First-principles data

MoPd4 in R-3m, -0.75% biaxial strain in the (0001) plane
functional: SevenNet-0 (machine-learned potential)
volume per atom: 15.3 Å^3/atom

Sc2RuIr in P4/mmm
functional: revTPSS
remark: doubtful: it includes the strain energy of another functional's geometry
formation energy referenced to the Pm-3m phases of ScIr and ScRu: -41.65 meV per atom

KScTe2 in P6_3/mmc
functional: HSE06
lowest optical phonon frequency at Γ (imaginary shown as negative): 30.07 1/cm

chalcopyrite CuGaSe2
functional: HSE06
volume per atom: 22.2 Å^3/atom
measured: volume = 21.76 Å³/atom (293 K, diffraction)

CaCoOS in Cmc2_1
functional: r²SCAN+rVV10
max. atomic spin moment ms: 2.240 Bohr magnetons
measured: CaCoOS (P63mc): ordered moment = 2.72 μB (for Co, 8 K, neutron powder diffraction)

W5Mo4 in I4/mmm, -2% biaxial strain in the (100) plane
functional: HISS
N(E) within ~0.2 eV of EF: 0.319 states/eV per atom
energy difference ΔE with respect to the unstrained lattice: 27.72 meV per atom
average of the two in-plane principal stresses (tension taken as positive): -14.37 GPa

In2Ga2AlSb5 in I-4m2
functional: r²SCAN
lowest optical phonon frequency at Γ (imaginary shown as negative): 38.55 1/cm

SnS in Pnma
functional: optB86b-vdW
calculated band gap: 0.74 eV
measured: band gap = 1.01 eV (powder, diffuse reflectance spectroscopy)

ordered Sr0.5Ca0.5S in P4/mmm, +1.5% biaxial strain in the (001) plane
functional: r²SCAN+D3(BJ)
energy difference ΔE with respect to the unstrained lattice: 4.800 meV per atom
average of the two in-plane principal stresses (tension taken as positive): 2.058 GPa

LiTiPtGa in F-43m
functional: MACE-MPA-0 (machine-learned potential)
lowest optical phonon frequency at Γ (imaginary shown as negative): 164.9 1/cm

SrAlGaPo4 in I222
functional: HISS
calculated direct gap Eg,dir: 1.525 eV
harmonic mean of the directional hole effective masses: 0.203 m_0
VRH shear modulus G: 14.29 GPa
E_Hill: 35.93 GPa
polycrystalline Poisson's ratio ν (Hill average): 0.257
longitudinal wave velocity of the polycrystalline aggregate: 2.543 km/s

zincblende BP, -1% uniaxial strain along [110]
functional: PBE0
calculated direct gap Eg,dir: 4.899 eV
energy difference ΔE with respect to the unstrained lattice: 1.584 meV per atom
uniaxial tensile stress (negative in compression): -4.202 GPa
measured: BP (F-43m): smallest direct gap = 4.25 eV (film, photo- and electroreflectance)

LiScSn2O6 in R3, -2.4% uniaxial strain along [0001]
functional: PBEsol
energy difference ΔE with respect to the unstrained lattice: 3.694 meV per atom
uniaxial tensile stress (negative in compression): -4.249 GPa

CsIO3 in R3m
functional: HSE06
density: 4.793 g/cm^3
average nearest-neighbor distance: 2.089 Å
lattice parameter a: 6.690 Å
c-axis length: 8.254 Å
average of the 12 shortest interatomic distances from the Cs site: 3.394 Å
measured: a = 6.605, c = 8.087 Å (296 K, diffraction); CsIO3 (monoclinic): density = 4.85 g/cm³

TiRuAl2 in I-4m2
functional: PBEsol
lattice parameter a: 4.311 Å
c-axis length: 6.095 Å
density: 5.949 g/cm^3
average nearest-neighbor distance: 2.640 Å
average distance from Ti to its 8 nearest neighbors: 2.640 Å

CsCd2BO3BrCl in R3
functional: HSE06
remark: without LO-TO splitting
ω_max(Γ): 1251 1/cm

HfMo4 in R-3m
functional: HSE06
remark: without LO-TO splitting
ω_max(Γ): 244 1/cm

MgMnO2 in P4/mmm
functional: r²SCAN+rVV10
remark: not the ground state
net magnetization: 1.25 μ_B/atom

KBaSeBr in P4/mmm
functional: rMS-RPBEl
ΔEf: -1.89 eV per atom

HfTa2O7 in Pa-3
functional: PBEsol
ΔEf: -2.97 eV per atom

K4InI3Br2 in C2/m
functional: r²SCAN
remark: doubtful
harmonic mean of the directional hole effective masses: 0.584 m_0

ordered Ba2Zn0.5Cd0.5 in Cmmm, -1.5% biaxial strain in the (001) plane
functional: PET-OMat-S (machine-learned potential)
lowest optical phonon frequency at Γ (imaginary shown as negative): 41.14 1/cm

Ca4NPTe in Cmcm
functional: MACE-MPA-0 (machine-learned potential)
ΔEf: -1.21 eV per atom

Zr4PdAg in P4/mmm
functional: PBEsol
bulk modulus: 124 GPa

orthorhombic perovskite SrZrO3 in Pnma, +2.25% shear strain between [010] and [100]
functional: r²SCAN
remark: without LO-TO splitting
ω_max(Γ): 788 1/cm

GaAl5SbAs5 in P3m1, -4.5% biaxial strain in the (0001) plane
functional: GFN1-xTB (tight binding)
volume per atom: 21.3 Å^3/atom

Bi4O7 in P-1, -1% biaxial strain in the (001) plane
functional: r²SCAN
static dielectric constant: 34.1

WRh3 in P6_3/mmc
functional: BEEF-vdW
ΔEf: -0.26 eV per atom

MgZnSnO4 in Imma
functional: WC
average electron effective mass: 0.24 m_0

YCo4Ga in F-43m, -2% uniaxial strain along [001]
functional: HSE06
calculated band gap: 0.00 eV

ScIr3B2 in P6/mmm
functional: OFR2
ΔEf: -0.62 eV per atom

Ba2SrNBi in P4/mmm
functional: optPBE-vdW
lowest optical phonon frequency at Γ (imaginary shown as negative): 16.40 1/cm